Simulation summary

Formula, Space group, Case, Functional, Remark, Result, experiment
aluminum sulfide, R-3c, "Se_S, substituted fraction x = 1/18", B3LYP, -, theoretical widest gap near the Fermi level 3.707 eV; theoretical gap between filled and empty levels 3.707 eV, undoped Al2S3 (P61): band gap 4.1 eV
Sb2SeTe2, R3m, "2D form, 2-layer", PET-OMat-S+D3(BJ) (machine-learned potential), -, cleavage energy 0.42 J/m², -
MoTiSr2O6, I4/m, -, PBEsol, -, lattice constant a 5.543 Å; lattice constant c 7.843 Å, -
Sn3Ge2Si4C3, Cm, -, PBE, -, energy of formation 0.46 eV per atom, -
Al2Li3(0001) surface, R-3m, 14.0 Å thick film, PBEsol, -, surface energy 2.01 J/m², -
HfTaNb2N4, P3m1, "O substituting for N (next to 3 Hf and 3 Nb), 1 in 16", PBEsol, -, density of states within about 0.4 eV of the Fermi level 0.248 states/eV per atom, -
MnKS2(001) surface, C2/c, 9.7 Å thick film, revPBE, -, largest spin moment on one atom 3.221 μB, -
TiHf2ZrO8, C222, -, PBEsol, doubtful: it includes the strain energy of another functional's geometry, energy of mixing from ZrTi3O8 and ZrHf3O8 in the C222 structure 13.05 meV/atom, -
indium arsenide, -, "(110) slab, thickness of about 9 Å, with substitution of the outermost As by P", PBEsol, -, theoretical smallest direct gap 0.887 eV, -
WTaO4(010) surface, Cmmm, 7.1 Å thick film, PBE, doubtful, density of states within about 0.2 eV of the Fermi level 0.417 states/eV per atom, -
SnGe7, Amm2, -, GFN1-xTB (tight binding), -, density of states within about 0.4 eV of the Fermi level 0.070 states/eV per atom, -
GeSi3, R3m, -, PET-OMat-S (machine-learned potential), -, energy of formation 0.02 eV per atom, -
WMoSi4, Fddd, "Pb substituting for Mo, 1 in 4", WC, -, density of states within about 0.4 eV of the Fermi level 0.336 states/eV per atom, -
HfSSe, Cm, "sheet, 2 layers", PBE+D3(BJ), -, cleavage energy 0.42 J/m², -
NaKI2, R-3m, -, HSEsol, -, theoretical smallest direct gap 4.726 eV, -
zinc-blende SiGe, -, "neutral Ge_Si, 32-atom supercell", HSE06@PBE, -, theoretical widest gap near the Fermi level 1.096 eV; theoretical gap between filled and empty levels 1.096 eV, "Si0.5Ge0.5 (alloy, amorphous): optical gap 1.45 eV (film, hydrogenated a-Si,Ge:H, about 50 at.% Ge, glow discharge, Tauc plot)"
RhPb2, I4/mcm, "(101) surface, 8.8 Å film", PBEsol, -, work function 4.09 eV, -
MnSiSb2, P3m1, -, PBEsol, -, energy of formation 0.39 eV per atom, -
gamma-Ca3P2O8, -, -, PBEsol, -, lattice constant a 5.236 Å; lattice constant c 18.58 Å, "a = 5.251, c = 18.692 Å (300 K, synchrotron powder X-ray diffraction)"
rock-salt rubidium hydride, -, "neutral V_Rb, 32-atom host supercell, H-rich regime", r²SCAN, -, defect formation energy 2.72 eV, -
marshite (copper(I) iodide), -, -, PBE, -, volume 28.5 Å³ per atom, volume 29.08 Å³/atom (diffraction)
In3AlN4, Pm-3m, -, PET-MAD-S 1.6 (machine-learned potential), -, highest zone-centre vibration of the computed cell 566.7 cm⁻¹, -
Fe3CoNi8, P2/m, "neutral Fe vacancy (next to 2 Co and 10 Ni), 24-atom cell", LDA, -, density of states within about 0.4 eV of the Fermi level 0.927 states/eV per atom; spin polarisation near the Fermi level -41.17 %; net spin moment of the cell 25.86 μB; largest spin moment on one atom 2.651 μB, -
MoNbN2, P63/mmc, -, PW91, -, density of states within about 0.4 eV of the Fermi level 0.303 states/eV per atom, -
cadmium sulfide, R3m, "N_S (site 3 of 7), 14.3% N-doped", LDA, "doubtful: the moment doesn't fit the electron count, so bands are partly filled on this k-mesh", net spin moment of the cell 0.633 μB; largest spin moment on one atom 0.488 μB, -
tetradymite-type Bi2Te2Se, R-3m, -, PBE+D3(BJ), -, volume 31.7 Å³ per atom, -
NiP2SnSe6, C2, "2D form, number of layers: 1", rev-vdW-DF2, -, largest spin moment on one atom 1.114 μB, -
iron selenide, P4/nmm, "2D form, 2-layer", PBEsol, doubtful, work function 4.38 eV, "FeSe (P4/nmm): work function 5.05 eV (on the (001) face, by laser photoemission, on a cleaved crystal)"
2H-silver(0001) surface, -, 4.7 Å thick film, LDA, -, surface energy 1.13 J/m², Ag (Fm-3m): mean surface energy 1.14 J/m² (crystal-vapor)
tantalum pentoxide(010) surface, Pmmn, 19.5 Å thick film, PBEsol, -, mean distance to the nearest neighbour 1.930 Å; distance between the film's outermost nuclei 17.52 Å; shortest distance between two atoms 1.880 Å, -
In2HfSiO7, Cm, -, vdW-DF2, -, volume 14.7 Å³ per atom, -
Rb2Cu2Cl3Br3, Cm, -, PBEsol, -, lattice constant a 12.14 Å; lattice constant b 6.889 Å; lattice constant c 6.152 Å; density 4.160 g/cm³; mean distance to the nearest neighbour 2.576 Å; β of the conventional cell 91.11 °, -